* Bi3Fe4Ta4Sb [P-43m, #215]: MACE-MPA-0 (machine-learned potential) Hill shear modulus 48.16 GPa, E_Hill 133.2 GPa, highest Γ-point phonon frequency of the simulation cell 263.8 1/cm, formation energy referenced to the F-43m phases of TaFeSb and TaFeBi 0.599 meV atom⁻¹, isotropic Poisson ratio (VRH) 0.383, polycrystalline longitudinal sound velocity 4.379 km/s
* ordered AlAs0.75P0.25 [P-43m, #215]: GFN1-xTB (tight binding) Hill shear modulus 30.47 GPa, E_Hill 79.60 GPa, highest Γ-point phonon frequency of the simulation cell 386.3 1/cm, formation energy referenced to the F-43m phases of AlP and AlAs -20.07 meV atom⁻¹, isotropic Poisson ratio (VRH) 0.306, empirical Vickers hardness estimate 4.600 GPa
* brucite-type H2ZnO2: MACE-MPA-0+D3(BJ) (machine-learned potential) Hill shear modulus 37.34 GPa, E_Hill 96.27 GPa, elastic stiffness coefficient c11 140.7 GPa, elastic stiffness coefficient c12 71.48 GPa, elastic stiffness coefficient c13 33.23 GPa, elastic stiffness coefficient c33 133.5 GPa
* La2ScAlO6 [Cm]: SevenNet-l3i5 (machine-learned potential) Hill shear modulus 45.72 GPa, E_Hill 120.8 GPa, highest Γ-point phonon frequency of the simulation cell 616.3 1/cm, formation energy referenced to the C2/m phases of LaScO3 and LaAlO3 18.03 meV atom⁻¹, isotropic Poisson ratio (VRH) 0.321, polycrystalline longitudinal sound velocity 6.033 km/s
* ordered PtGe0.5Si0.5 [Pmma, #51]: PET-OMat-S (machine-learned potential) Hill shear modulus 46.93 GPa, E_Hill 127.9 GPa
* BaSrZr2O6 [Fm-3m]: MACE-MPA-0 (machine-learned potential) Hill shear modulus 86.69 GPa, E_Hill 218.8 GPa, elastic stiffness coefficient c11 299.8 GPa, elastic stiffness coefficient c12 79.80 GPa, elastic stiffness coefficient c44 73.89 GPa, highest Γ-point phonon frequency of the simulation cell 779.7 1/cm
* ordered In0.6Ga0.4P0.4As0.6 [R3m, #160]: PET-OMat-S (machine-learned potential) Hill shear modulus 29.65 GPa, E_Hill 75.34 GPa, elastic stiffness coefficient c11 97.37 GPa, elastic stiffness coefficient c12 34.84 GPa, elastic stiffness coefficient c13 29.26 GPa, elastic stiffness coefficient c33 111.7 GPa
* ordered Mg0.25Cd0.25Zn0.5O [Pm, #6]: SevenNet-0+D3(BJ) (machine-learned potential) Hill shear modulus 32.08 GPa, E_Hill 88.54 GPa
* Ga6In6P9SbAs2 [Pm, #6]: PET-OMat-S (machine-learned potential) Hill shear modulus 34.61 GPa, E_Hill 87.12 GPa, highest Γ-point phonon frequency of the simulation cell 340.6 1/cm, formation energy referenced to the Pmm2 phases of In2Ga2P3As and In2Ga2P3Sb 2.602 meV atom⁻¹
* Zr2HfN3 [Pmmn, #59]: MACE-MPA-0 (machine-learned potential) Hill shear modulus 127.8 GPa, E_Hill 329.4 GPa, isotropic Poisson ratio (VRH) 0.289, polycrystalline longitudinal sound velocity 6.818 km/s, polycrystalline transverse sound velocity 3.716 km/s, elastic-constant Debye temperature TD 538.2 K
* Al2Ga3NP4 [R3m, #160]: PET-OMat-S (machine-learned potential) Hill shear modulus 46.35 GPa, E_Hill 117.2 GPa, elastic stiffness coefficient c11 144.9 GPa, elastic stiffness coefficient c12 55.44 GPa, elastic stiffness coefficient c13 40.77 GPa, elastic stiffness coefficient c33 185.2 GPa
* ordered In0.6Ga0.4P0.2As0.8 [Imm2, #44]: DFT-PBE (remark: doubtful) Hill shear modulus 30.63 GPa, E_Hill 77.44 GPa, isotropic Poisson ratio (VRH) 0.264, empirical Vickers hardness estimate 4.625 GPa, polycrystalline longitudinal sound velocity 4.332 km/s, polycrystalline transverse sound velocity 2.453 km/s
* normal spinel SnZn2O4: DFT-PBEsol Hill shear modulus 48.31 GPa, E_Hill 132.2 GPa, elastic stiffness coefficient c11 201.2 GPa, elastic stiffness coefficient c12 150.0 GPa, elastic stiffness coefficient c44 73.83 GPa, isotropic Poisson ratio (VRH) 0.368
* SnPbI4 [P2/m, #10]: PET-OMat-S+D3(BJ) (machine-learned potential) Hill shear modulus 6.31 GPa, E_Hill 16.29 GPa
* Pb6Te2SeS3 [C2/m]: PET-OMAD-S (machine-learned potential) Hill shear modulus 22.13 GPa, E_Hill 57.42 GPa, highest Γ-point phonon frequency of the simulation cell 172.6 1/cm, formation energy referenced to the R-3m phases of Pb2TeS and Pb2SeS 5.668 meV atom⁻¹, isotropic Poisson ratio (VRH) 0.297, polycrystalline longitudinal sound velocity 3.080 km/s
* ordered Mg0.2Cd0.2Zn0.6O [Cm, #8]: MACE-MPA-0 (machine-learned potential) Hill shear modulus 35.51 GPa, E_Hill 96.52 GPa, highest Γ-point phonon frequency of the simulation cell 532.2 1/cm, formation energy referenced to the Cm phases of Mg2Zn3O5 and Cd2Zn3O5 2.328 meV atom⁻¹, isotropic Poisson ratio (VRH) 0.359, polycrystalline longitudinal sound velocity 5.565 km/s
* MgSiO3 [C2/m]: SevenNet-0 (machine-learned potential) Hill shear modulus 72.92 GPa, E_Hill 178.0 GPa, highest Γ-point phonon frequency of the simulation cell 1007 1/cm, isotropic Poisson ratio (VRH) 0.221, polycrystalline longitudinal sound velocity 7.955 km/s, polycrystalline transverse sound velocity 4.763 km/s [measured: MgSiO3 (enstatite, Pbca): Poisson's ratio 0.22; MgSiO3 (enstatite, orthorhombic pyroxene): shear modulus 75.7 GPa (298 K, isotropic average); MgSiO3 (perovskite, Pnma): longitudinal speed of sound 10.88 km/s (298 K), transverse speed of sound 6.69 km/s (298 K, isotropic average); MgSiO3 (phase not stated): Young's modulus 90 GPa (ceramic)]
* Cd6S5Se [Cm]: MACE-MPA-0 (machine-learned potential) Hill shear modulus 14.67 GPa, E_Hill 40.01 GPa, isotropic Poisson ratio (VRH) 0.363
* TeSe3 [P3121]: PBE+D3(BJ) Hill shear modulus 16.06 GPa, E_Hill 40.61 GPa, elastic stiffness coefficient c11 36.78 GPa, elastic stiffness coefficient c12 11.94 GPa, elastic stiffness coefficient c13 29.92 GPa, elastic stiffness coefficient c33 85.98 GPa
* Sn2GeSi9 [P31m]: MACE-MPA-0 (machine-learned potential) Hill shear modulus 38.33 GPa, E_Hill 98.50 GPa, highest Γ-point phonon frequency of the simulation cell 405.8 1/cm, formation energy referenced to the P3m1 phases of SnSi3 and GeSi3 -7.318 meV atom⁻¹, isotropic Poisson ratio (VRH) 0.285, empirical Vickers hardness estimate 5.788 GPa
* HgTe [F-43m]: DFT (LDA) Hill shear modulus 14.54 GPa, E_Hill 39.49 GPa, elastic stiffness coefficient c11 57.27 GPa, elastic stiffness coefficient c12 41.09 GPa, elastic stiffness coefficient c44 21.51 GPa, isotropic Poisson ratio (VRH) 0.358 [measured: shear modulus 14.7 GPa, Young's modulus 39.4 GPa (290 K, Hill average from single-crystal stiffnesses), C11 53.6 GPa (cubic), C12 38.1 GPa (zincblende, 290 K), C44 22.2 GPa, Poisson's ratio 0.35 (290 K, Hill average from single-crystal stiffnesses)]
* VCoSi [F-43m]: DFT-r2SCAN Hill shear modulus 118.3 GPa, E_Hill 298.6 GPa, elastic stiffness coefficient c11 356.1 GPa, elastic stiffness coefficient c12 134.9 GPa, elastic stiffness coefficient c44 123.8 GPa
* In2Sc6CN [Fm-3m, #225]: SevenNet-l3i5 (machine-learned potential) Hill shear modulus 55.18 GPa, E_Hill 138.3 GPa, highest Γ-point phonon frequency of the simulation cell 453.3 1/cm, formation energy referenced to the Pm-3m phases of Sc3InN and Sc3InC 2.433 meV atom⁻¹
* ordered ScTa0.5Nb0.5O4 [C222, #21]: MACE-MPA-0 (machine-learned potential) Hill shear modulus 48.80 GPa, E_Hill 132.7 GPa, highest Γ-point phonon frequency of the simulation cell 820.8 1/cm, formation energy referenced to the I-4m2 phases of ScTaO4 and ScNbO4 -1.337 meV atom⁻¹, isotropic Poisson ratio (VRH) 0.360, polycrystalline longitudinal sound velocity 6.677 km/s
* Ga4Sb3Bi [Pmm2, #25]: PET-MAD-S 1.6 (machine-learned potential) Hill shear modulus 27.52 GPa, E_Hill 68.73 GPa, isotropic Poisson ratio (VRH) 0.249, polycrystalline longitudinal sound velocity 3.714 km/s, polycrystalline transverse sound velocity 2.148 km/s, elastic-constant Debye temperature TD 229.3 K
* Na4SeSO8 [F222, #22]: MACE-MPA-0 (machine-learned potential) Hill shear modulus 20.18 GPa, E_Hill 51.50 GPa, highest Γ-point phonon frequency of the simulation cell 1017 1/cm, formation energy referenced to the Fddd phases of Na2SeO4 and Na2SO4 6.323 meV atom⁻¹, isotropic Poisson ratio (VRH) 0.276, polycrystalline longitudinal sound velocity 4.831 km/s
* ordered Cd0.6Zn0.4S0.6Te0.3Se0.1 [P1, #1]: Stillinger-Weber (force field) Hill shear modulus 31.56 GPa, E_Hill 81.69 GPa, highest Γ-point phonon frequency of the simulation cell 435.3 1/cm, formation energy referenced to the Cm phases of Cd3Zn2S3Se2 and Cd3Zn2S3Te2 -1.048 meV atom⁻¹, isotropic Poisson ratio (VRH) 0.294, polycrystalline longitudinal sound velocity 4.566 km/s
* Pd2SnGe [Pmn21]: PET-MAD-S 1.6 (machine-learned potential) Hill shear modulus 33.44 GPa, E_Hill 90.97 GPa, isotropic Poisson ratio (VRH) 0.360, polycrystalline longitudinal sound velocity 4.032 km/s, polycrystalline transverse sound velocity 1.884 km/s, elastic-constant Debye temperature TD 241.8 K
* Ti2NiCoO6 [R3, #146]: rigid-ion Morse (force field) (remark: not the ground state) Hill shear modulus 77.47 GPa, E_Hill 201.0 GPa, highest Γ-point phonon frequency of the simulation cell 795.9 1/cm, formation energy referenced to the R-3 phases of NiTiO3 and CoTiO3 0.346 meV atom⁻¹, isotropic Poisson ratio (VRH) 0.297, polycrystalline longitudinal sound velocity 7.410 km/s
* NiNa2Cl4 [Pbam, #55]: PET-OMat-S (machine-learned potential) Hill shear modulus 14.15 GPa, E_Hill 36.39 GPa, highest Γ-point phonon frequency of the simulation cell 256.6 1/cm, isotropic Poisson ratio (VRH) 0.286, polycrystalline longitudinal sound velocity 4.180 km/s, polycrystalline transverse sound velocity 2.289 km/s
* Ba2NaO6Cl [Fm-3m, #225]: PBE+D3(BJ) Hill shear modulus 58.67 GPa, E_Hill 146.2 GPa, elastic stiffness coefficient c11 167.1 GPa, elastic stiffness coefficient c12 60.29 GPa, elastic stiffness coefficient c44 62.49 GPa, highest Γ-point phonon frequency of the simulation cell 606.7 1/cm
* Co3NiGeSi3 [Pm]: PET-OMat-S (machine-learned potential) Hill shear modulus 78.85 GPa, E_Hill 205.2 GPa, highest Γ-point phonon frequency of the simulation cell 410.5 1/cm, isotropic Poisson ratio (VRH) 0.301, polycrystalline longitudinal sound velocity 6.447 km/s, polycrystalline transverse sound velocity 3.440 km/s